Simulation summary

compound; symmetry; functional; result; experiment
ordered InI₀.₅Cl₀.₅; R-3m; r2SCAN+rVV10; mean electron mass 0.33 electron masses; -
NaIO₃; Pnma; r2SCAN meta-GGA; volume 15 Å³ per atom; volume 14.94 Å³/atom (diffraction)